Simulation summary

GaS (space group P63/mmc), started as NiAs type by PBE+D3(BJ) => theoretical density 4.736 g/cm³, mean nearest-neighbour (NN) spacing 2.619 angstrom, unit-cell edge length a 3.574 angstrom, c lattice constant 6.454 angstrom, d$_{min}$(Ga–any atom) 2.619 angstrom; vs measured: GaS (hexagonal (lamellar), P63/mmc): density = 3.86 g/cm³
rutile-type tungsten dioxide by r²SCAN => V/N 11.1 Å³/atom; vs measured: WO2 (P21/c): volume = 11.09 Å³/atom (diffraction)
HgZnSeTe (space group #160), (10$\bar{1}$0)-plane biaxial strain: -3% by r²SCAN => c lattice constant 20.58 angstrom, theoretical density 6.992 g/cm³, mean nearest-neighbour (NN) spacing 2.527 angstrom, shortest Se–neighbor distance in the first coordination shell 2.413 angstrom, d$_{max}$ from Se to its first coordination shell 2.668 angstrom, lattice strain perpendicular to the (10$\bar{1}$0) planes 2.989 %
GaB$_{12}$C$_{2}$ (space group #166), uniaxial strain ∥ [0001]: +2.4%, transverse dimensions constant by GGA-PBEsol (remark: doubtful: the average over energy may be far from the value at the Fermi level itself, and can even change the other way) => DOS within ~0.4 eV of E$_{F}$ 0.129 states/eV per atom
Ti2TaNbCo8 (space group R3m), +3% uniaxial strain along [11-20] by MACE-MPA-0 (machine-learned potential) => V/N 12.7 Å³/atom
tantalum(V) oxide (space group #65), +2% [010] uniaxial strain by GGA-PBEsol => theoretical band gap E$_{g}$ 2.20 eV; vs measured: unstrained Ta2O5 (orthorhombic): band gap = 4.1 eV
TiHfC$_{2}$ (space group #186) by PET-OMat-S (machine-learned potential) => bulk modulus K 155 GPa
ScInGa$_{2}$O$_{6}$ (space group #146), at 3 gigapascals by GGA-PBEsol => volume change -1.610 %
MgCdZn$_{2}$S$_{4}$ (space group #156) by GGA-PBEsol => orientationally averaged effective hole mass (harmonic average) 0.510 mₑ, arithmetic mean of the Voigt and Reuss shear moduli 23.47 GPa, E$_{VRH}$ 63.03 GPa, stiffness matrix element C11 98.30 GPa, stiffness matrix element C12 52.10 GPa
Ag3VO4 (space group C2/c), -0.75% biaxial strain in the (001) plane by GGA-PBEsol (remark: doubtful) => average electron effective mass 1.24 mₑ
IrCo$_{2}$NiSi$_{8}$ (space group #12) by LAK => DOS within ~0.4 eV of E$_{F}$ 0.248 states/eV per atom
zinc-blende cadmium(II) sulfide (space group #216), +0.75% [111] uniaxial strain by revPBE+D3 => V/N 24.7 Å³/atom; vs measured: unstrained CdS (F-43m): volume = 24.81 Å³/atom (diffraction)
Si$_{2}$CGe (space group #6), at 4.5 gigapascals by PW91 => DOS within ~0.2 eV of E$_{F}$ 0.066 states/eV per atom
Ga$_{2}$AlAs$_{3}$ (space group #44), (001)-plane biaxial strain: -2% by SevenNet-l3i5 (machine-learned potential) => lowest Γ-point phonon frequency excluding acoustic modes (imaginary reported as negative) 75.95 cm-1
AgCu$_{2}$Sn (space group #38), (100)-plane biaxial strain: +0.75% by GGA-PBEsol (remark: doubtful) => lattice strain perpendicular to the (100) planes -0.923 %
Co$_{3}$Ni$_{4}$Si$_{4}$ (space group #156) by MACE-MPA-0 (machine-learned potential) (remark: without LO-TO splitting) => top zone-centre optical mode 401 cm-1
In$_{2}$GaAlO$_{6}$ (space group #8), -2% [010] uniaxial strain by GGA-PBEsol => orientationally averaged effective hole mass (harmonic average) 2.801 mₑ, E$_{strain}$ 3.620 meV per atom, uniaxial stress (tension positive) -4.800 GPa
hexaindium heptasulfide (space group #11), at 6 gigapascals by revPBE+D3(BJ) => V/N 20.4 Å³/atom; vs measured: In6S7 (P21/m) at ambient pressure: volume = 22.86 Å³/atom (diffraction)
cobalt dichloride, free-standing 2D crystal, isotropic in-plane strain of +1.2% by MACE-MPA-0 (machine-learned potential) (remark: without LO-TO splitting) => top zone-centre optical mode 217 cm-1
BaSrZr$_{2}$O$_{6}$ (space group #225) by GGA-PBEsol => theoretical minimum direct band gap 3.236 eV
Zr$_{2}$Se$_{3}$S, free-standing 2D crystal, isotropic in-plane strain of -3% by MS2 => average electron effective mass 0.33 mₑ
Mn3Fe9Co4 (space group Pmmm), -1.5% uniaxial strain along [001] by GGA-PBEsol => DOS within ~0.4 eV of E$_{F}$ 0.985 states/eV per atom, spin polarization around the Fermi energy 19.48 %, maximum atom-resolved spin moment 2.481 Bohr magnetons
Ti$_{3}$CoPd$_{2}$Ge$_{3}$ (space group #38) by PET-OMat-S (machine-learned potential) => lowest Γ-point phonon frequency excluding acoustic modes (imaginary reported as negative) 61.95 cm-1
CuPt-ordered InGaSb$_{2}$ by GGA-PBEsol => theoretical density 5.624 g/cm³, mean nearest-neighbour (NN) spacing 2.694 angstrom, unit-cell edge length a 4.467 angstrom, c lattice constant 21.94 angstrom, avg. NN distance at the Sb site (4 neighbors) 2.739 angstrom